Simulation summary

r2SCAN+D4 run on SbF3 [P4/mbm] finished: mean atomic volume = 21.5 Å³/atom [expt.: SbF3 (Ama2): volume 16.76 Å³/atom (diffraction)]
r2SCAN run on MgMn4Te5 [P4/nmm] finished: maximum local moment m_max = 4.18 μB, spontaneous magnetization = 0.00 T, min(E_non-FM) − E_FM = -370 meV per magnetic atom
r2SCAN+U fit to orders run on TlFeO2 [R-3c, #167], transition: Néel finished: paramagnetic Curie temperature θ_p by total-energy mapping of magnetic orders = -1299 K, spin-wave bandwidth from exchange constants fitted to magnetic orderings = 126 meV, spin-wave speed c from a spin model fitted to the energies of magnetic orderings = 43.8 km s⁻¹
PBE run on PbFCl-type barium fluorochloride finished: D_calc = 4.43 g/cm^3, energy above the convex hull of competing phases = -36 meV atom⁻¹, E_coh = 4.79 eV/atom [expt.: density 4.51 g/cm³ (tetragonal, 291 K)]
HSE06 run on LiF (lithium fluoride) [P63/mmc, #194] finished: computed minimum direct band gap = 11.39 eV, D_calc = 2.66 g/cm^3 [expt.: LiF (Fm-3m): band gap 13.6 eV (direct, at zone centre), density 2.639 g/cm³ (single crystal, 298 K)]
GW (G₀W₀@r2SCAN) run on cubic SrZrO3 [Pm-3m] finished: computed band-gap energy = 5.48 eV
r2SCAN+rVV10 run on RbPbCl3 [Pnma] finished: D_calc = 4.46 g/cm^3, energy above the convex hull of competing phases = 41 meV atom⁻¹, E_coh = 3.35 eV/atom
HSE06 run on ScZr2H5 [P3m1, #156] finished: computed band-gap energy = 0.00 eV